{"compound": "cubic perovskite SrFeO3", "space_group": "Pm-3m", "system": "spins ferromagnetic", "method": "DFT-HSE06", "theoretical band gap [eV]": 0.0, "experiment": "SrFeO3 (Pm-3m): band gap = 0.0 eV (film, ellipsometry)"}
{"compound": "CrTi6C4Al", "space_group": "P-6m2", "system": "-0.5% biaxial strain in the (0001) plane", "method": "DFT-PBE", "net moment [μB/atom]": 0.2}
{"compound": "In2GaAlO6", "space_group": "P-6m2", "system": "+2% biaxial strain in the (0001) plane", "method": "DFT-PBE", "strain normal to the (0001) plane [%]": -1.820}
{"compound": "Al2Ga6Te3Se3S2", "space_group": "Pm", "system": "at 3 GPa", "method": "MACE-MPA-0+D3(BJ) (machine-learned potential)", "volume [Å³/atom]": 24}
{"compound": "In3Al2GaSe4Te2", "system": "free-standing 2D crystal", "method": "DFT-PBEsol", "mean electron mass [m_e]": 0.21}
{"compound": "SnGe", "space_group": "I-4m2", "system": "-0.5% biaxial strain in the (110) plane", "method": "DFT (LDA)", "volume [Å³/atom]": 22}
{"compound": "InGa3Se3S", "space_group": "P3m1", "method": "optB88-vdW", "theoretical smallest direct gap [eV]": 0.637}
{"compound": "Sb2STe2", "system": "free-standing 2D crystal", "method": "DFT-PBEsol", "lattice constant a [Å]": 4.114, "mean distance to the nearest neighbour [Å]": 2.886, "height between the outermost atoms [Å]": 7.099, "shortest distance from Sb to its first shell of neighbours [Å]": 2.689, "longest distance from Sb to its first shell of neighbours [Å]": 3.127}
{"compound": "CdHgZnTe3", "space_group": "Imm2", "method": "Stillinger-Weber (force field)", "volume [Å³/atom]": 32}
{"compound": "PtO", "space_group": "P42/mmc", "method": "HSEsol", "theoretical smallest direct gap [eV]": 0.904}
{"compound": "Cu2Sc3GaO8", "space_group": "R-3m", "system": "-1.5% biaxial strain in the (11-20) plane", "method": "DFT-r2SCAN", "theoretical band gap [eV]": 0.0}
{"compound": "CsRbGe2Br6", "space_group": "Pm", "method": "DFT-PBEsol", "volume [Å³/atom]": 35}